Simulation summary

Cd2Ge2AsP3 (C2) was studied in HSE06, where its computed direct gap Eg^dir equals 1.35 eV and its computed electronic band gap Eg with SOC included equals 1.33 eV.

Mg2Ga2S5 (P-3m1) was studied in HSE06, where its computed direct gap Eg^dir equals 2.37 eV.

zinc arsenide (Zn3As2) (P42/nmc) was studied in HSE06, where its computed direct gap Eg^dir equals 0.62 eV and its computed electronic band gap Eg with SOC included equals 0.52 eV. When Zn3As2 (I41/acd) is measured, the band gap is 1.0 eV. When Zn3As2 (tetragonal) is measured, the band gap is 0.93 eV (300 K).

Within HSE06, Ca2CdP2 (Cmc21) is found to have a computed direct gap Eg^dir of 2.08 eV and a computed electronic band gap Eg with SOC included of 1.98 eV. In the lab, it shows an optical gap of 1.98 eV (at an unstated temperature, by optical measurements).

Cu2MgSiSe3S (Cm) was studied in HSE06, where its computed direct gap Eg^dir equals 2.22 eV and its computed electronic band gap Eg with SOC included equals 2.19 eV.

Within HSE06, Ag2MgSnSe4 (I-42m) is found to have a computed direct gap Eg^dir of 1.02 eV and a computed electronic band gap Eg with SOC included of 0.94 eV.

Within HSE06, cubic antiperovskite Ca3SbN is found to have a computed direct gap Eg^dir of 1.10 eV and a computed electronic band gap Eg with SOC included of 0.97 eV.

RuGa3 (P42/mnm) was studied in r²SCAN, where its computed direct gap Eg^dir equals 0.92 eV.

Ca2LaTaO6 (P21) was studied in HSE06, where its computed direct gap Eg^dir equals 6.06 eV and its computed electronic band gap Eg with SOC included equals 5.89 eV.

KBaPS4 (Pnma) was studied in HSE06, where its computed direct gap Eg^dir equals 3.45 eV and its computed electronic band gap Eg with SOC included equals 3.45 eV.

Within HSE06, LuWO4 (P2/c) is found to have a computed direct gap Eg^dir of 1.68 eV, a mass density of 9.91 g/cm³ and an E_hull (compound itself excluded from the hull) of 85 meV per atom.

CsPbIBr2 (P4/mbm) was studied in HSE06, where its computed direct gap Eg^dir equals 2.15 eV.

Ge3AsP2 (C2/m) was studied in HSE06, where its computed direct gap Eg^dir equals 1.03 eV and its computed electronic band gap Eg with SOC included equals 0.92 eV.

Within HSE06, thulium carbodiimide (Tm2(CN2)3) (C2/m) (remark: 4f levels left out) is found to have a computed direct gap Eg^dir of 3.86 eV and a computed electronic band gap Eg with SOC included of 3.57 eV.

Cu2MgSiS4 (Pmn21) was studied in HSE06, where its computed direct gap Eg^dir equals 3.06 eV, its mass density equals 3.37 g/cm³ and its E_hull (compound itself excluded from the hull) equals -26 meV per atom. In the lab, it shows an optical gap of 3.2 eV (at an unstated temperature, by diffuse reflectance) and a density of 3.392 g/cm³ (orthorhombic, from X-ray cell).

Within r²SCAN, AuGaTe (P-3m1) is found to have a computed direct gap Eg^dir of 1.22 eV.

Sb2TeSe2 (R-3m) was studied in HSE06, where its computed direct gap Eg^dir equals 0.76 eV.

MgAu2F8 (P21/c) was studied in HSE06, where its computed direct gap Eg^dir equals 4.15 eV.

Within HSE06, Pb2GeTeSe2 (P3m1) is found to have a computed direct gap Eg^dir of 0.89 eV.

TaNbO4 (C2/c) was studied in HSE06, where its computed direct gap Eg^dir equals 1.33 eV and its mass density equals 8.14 g/cm³.

Within HSE06, magnesium metasilicate post-perovskite (Cmcm) is found to have a computed direct gap Eg^dir of 7.06 eV. Experiment gives MgSiO3 (enstatite, Pbca) a band gap of 8.8 eV (300 K, normal-incidence specular reflectance).

Within HSE06, SnSi2O6 (C2/c) is found to have a computed direct gap Eg^dir of 5.38 eV.

Sr7CuRu8F48 (P1) was studied in HSE06, where its computed direct gap Eg^dir equals 2.06 eV.

Within HSE06, Hg4SiS6 (Cc) is found to have a computed direct gap Eg^dir of 1.28 eV.